the thallium copper zirconium telluride TlCuZrTe3 in Cmcm, orthorhombic was studied in r2SCAN, harmonic, where its lowest optical phonon at Γ (negative if imaginary) by r2SCAN equals 15 cm⁻¹, its highest phonon at Γ without the LO shift by r2SCAN equals 195 cm⁻¹, its lowest phonon among the waves that double the cell (negative if imaginary) by r2SCAN equals -20 cm⁻¹, its most imaginary phonon (negative, or 0 if there is none) by r2SCAN equals -20 cm⁻¹ and its top of the phonon spectrum by r2SCAN equals 206 cm⁻¹.
As measured, GeS (Pnma) has a volume of 20.48 Å³/atom (diffraction). germanium monosulfide (GeS) in Cmcm, orthorhombic was studied in r2SCAN+D4, where its volume equals 24.2 Å³ per atom.
Sr2GdCu2TaO8 in I4/mcm, tetragonal was studied in derived from displacements and Berry phases for the dielectric response (r2SCAN+U), where its lowest polar vibration equals 55 cm⁻¹.
the praseodymium gallium selenide Pr3GaSe2 in Immm, orthorhombic was studied in DFT (r2SCAN), where its free path beyond which half of the heat is carried at 300 K by the Boltzmann equation in r2SCAN equals 48.6 nm and its share of the heat-carrying phonons' scattering that is by four-phonon collisions at 300 K by the Boltzmann equation in r2SCAN equals 9.5 %.
The (110) surface of MgPd3Sn in Cmcm was studied in DFT (r2SCAN), where its surface energy equals 1.20 J/m².
SrBiSe2F in P4/nmm was studied in optB86b-vdW, where its net magnetic moment equals 0.00 μB per atom.
Within DFT (r2SCAN), intermetallic Ta4MoFe in P4/mmm, tetragonal is found to have a calculated band gap of 0.00 eV.
Measurements on SrCeO3 (Pnma) find a bulk modulus of 110 GPa (GdFeO3-type perovskite, isothermal, from high-pressure compression). SrCeO3 in Pnma was studied in DFT (r2SCAN), where its bulk modulus equals 123 GPa.